DFT results

LDA+U predicts that AuCu3-type ScIn3 (Pm-3m) has a calculated band gap E_g of 0.0 eV.

RPBE gives wurtzite lithium fluoride (-1% biaxial strain parallel to (11-20)) a calculated band gap E_g of 8.0 eV. Experiment gives unstrained LiF (Fm-3m) a band gap of 13.7 eV (single crystal, direct).

LDA gives trigonal K1.5Na0.5CrO4 (+3% [0001] uniaxial strain, lateral dimensions fixed) a calculated band gap E_g of 2.9 eV.

AM05 predicts that Ni2KSe2 (I4/mmm) (+2% biaxial strain parallel to (001)) has a calculated band gap E_g of 0.0 eV. Experimentally, unstrained Ni2KSe2 (I4/mmm) has a band gap of 0 eV (a metal, no gap).

AM05 predicts that wurtzite indium monoantimonide (P63mc) has a calculated band gap E_g of 0.0 eV. In experiments on InSb (F-43m), the band gap is 0.17 eV (298 K).

revPBE predicts that Zr2VCN2 (Immm) has a calculated band gap E_g of 0.0 eV.

vdW-DF-C09 gives SnCoLa2O6 (P4/mmm) (pressure: 9 GPa) a calculated band gap E_g of 0.0 eV.

HSE06@PBE predicts that Rh2O3 (R-3c) has a calculated band gap E_g of 2.1 eV. In experiments on Rh2O3 (R-3c), the band gap is 1.4 eV (I).